Q: What does PET-MAD-S 1.6 (machine-learned potential) give for a sheet of Bi2Se3 (+3% biaxial strain in its plane) (remark: without LO-TO splitting)?
A: The highest Γ-point phonon frequency is 171 1/cm.

Q: What does MACE-MPA-0 (machine-learned potential) give for SiGe (space group Cm) (-1.6% biaxial strain in the (010) plane)?
A: The strain energy is 5.828 meV per atom and the avg. in-plane stress (+ = tension) is -2.735 GPa.

Task: estimate the DFT-LDA result for rhombohedral ScAl5N6 (space group R32).
Answer: computed minimum vertical band gap 2.856 eV

Task: estimate the DFT (PBEsol) result for trigonal HfZrCrN3 (space group P3m1) (remark: not the ground state).
Answer: mean atomic volume 10.5 A^3/atom

Task: estimate the rigid-ion Morse (force field) result for theta-aluminum(III) oxide (-2% biaxial strain in the (001) plane).
Answer: mean atomic volume 8.7 A^3/atom
Measurements on unstrained Al2O3 (C2/m) find a volume of 9.37 Å³/atom (diffraction).

Q: What does r2SCAN meta-GGA give for Hf3Ti2MoN6 (space group Pm) (-0.8% biaxial strain in the (010) plane)?
A: The longest N bond length in the first coordination shell is 2.300 Å and the out-of-plane strain ε⊥ for the (010) orientation is 0.548 %.

Task: estimate the PBE+D3(BJ) result for orthorhombic PbZnSeTe (space group Pmm2) (on the lattice of CdZnSeTe).
Answer: minimum optical phonon frequency ω_min at the Γ point (imaginary modes negative) -52.98 1/cm

Task: estimate the MACE-MPA-0 (machine-learned potential) result for Cr3Co3Ge2 (space group P-6m2).
Answer: minimum optical phonon frequency ω_min at the Γ point (imaginary modes negative) 76.24 1/cm

Task: estimate the DFT (PBE) result for Fe3Al7Ge3 (space group P63/mmc).
Answer: maximum atom-resolved spin moment 0.000 μ_B

Task: estimate the DFT (PBEsol) result for double perovskite Cs2NaScCl6 (space group Fm-3m).
Answer: ν (Hill average) 0.262, polycrystalline longitudinal sound velocity 3.525 km/s, transverse wave speed cT in a polycrystalline solid 2.003 km/s and Debye temperature from elastic constants 217.9 K

Task: estimate the DFT (PBEsol) result for tetragonal SnSi2 (space group I4/mmm).
Answer: DOS within ~0.2 eV of EF 0.477 states/eV per atom, mean Fermi speed 12.14 10⁵ m/s, isotropic shear modulus μ (Hill approximation) 15.20 GPa, isotropic Young's modulus in the Voigt–Reuss–Hill (VRH) scheme 42.31 GPa, relative total energy (P3m1 phase taken as zero) 149.2 meV per atom and ν (Hill average) 0.392

Q: What does DFT-LDA give for WO3 (space group P4/nmm) (remark: doubtful)?
A: The electron band mass is 0.23 m_0.
As measured, WO3 (P21/c) has an electron mass of 0.9 m_e (298 K, approximate value).

Q: What does DFT (PBE) give for trigonal Ga2Al3BN6 (space group P3m1)?
A: The hole effective mass (harmonic mean over directions) is 0.677 m_0.

Q: What does MACE-MPA-0 (machine-learned potential) give for cubic Li2CdPb (space group Fm-3m) (on the lattice of Li2MgPb)?
A: The minimum optical phonon frequency ω_min at the Γ point (imaginary modes negative) is 64.64 1/cm.

Q: What does PBE0@PBE give for wurtzite zinc telluride?
A: The computed Eg is 2.67 eV.
When ZnTe (P63mc) is measured, the band gap is 2.3 eV (nanostructure, micro-photoluminescence of single nanowires at room temperature).

Task: estimate the GFN1-xTB (tight binding) result for trigonal ordered Ge0.25Si0.75 (space group P3m1) (remark: without LO-TO splitting).
Answer: highest Γ-point phonon frequency 445 1/cm
In the lab, Ge0.25Si0.75 (diamond-type random alloy, Fd-3m) shows a highest zone-centre phonon of 502 cm⁻¹ (film, 300 K, Raman scattering).